Calculated properties

K2PaBr6 (space group No. 14) by r²SCAN+rVV10 -> atomic volume 35 Å3/atom
KNaMnI4 (space group No. 11) by r²SCAN+U+rVV10 -> atomic volume 39 Å3/atom
LaSc2Fe9 (space group R-3m) by r²SCAN -> atomic volume 15 Å3/atom
InAlCl4 (space group No. 62) by r²SCAN+rVV10 -> atomic volume 28 Å3/atom; vs experimental value: volume 29.78 Å³/atom (298 K, diffraction)
Ca3Y3Pd4 (space group Amm2) by r²SCAN -> atomic volume 25 Å3/atom
Y2NiPdO6 (space group No. 12) by r²SCAN+U -> atomic volume 11 Å3/atom
C30H22N2S6 (space group No. 2) by r²SCAN+rVV10 -> atomic volume 10 Å3/atom
AgCrGeS3 (space group No. 63) by r²SCAN -> atomic volume 20 Å3/atom
PdPt2Zn (space group No. 65) by r²SCAN -> atomic volume 15 Å3/atom
Y3Ni4In7 (space group No. 12) by r²SCAN -> atomic volume 20 Å3/atom
SrNi2Ir (space group No. 59) by r²SCAN -> atomic volume 19 Å3/atom
NiAs-type CoSb by r²SCAN -> atomic volume 17 Å3/atom; vs experimental value: volume 17.03 Å³/atom (diffraction)
Sc4Rh5Ga (space group No. 123) by r²SCAN -> atomic volume 16 Å3/atom
Pr2MgGe2 (space group No. 127) by r²SCAN -> atomic volume 25 Å3/atom; vs experimental value: volume 24.42 Å³/atom (diffraction)
Y3FeAl3Sn2 (space group P-62m) by r²SCAN -> atomic volume 22 Å3/atom
Cs2PtTe2 (space group No. 71) by r²SCAN+rVV10 -> atomic volume 37 Å3/atom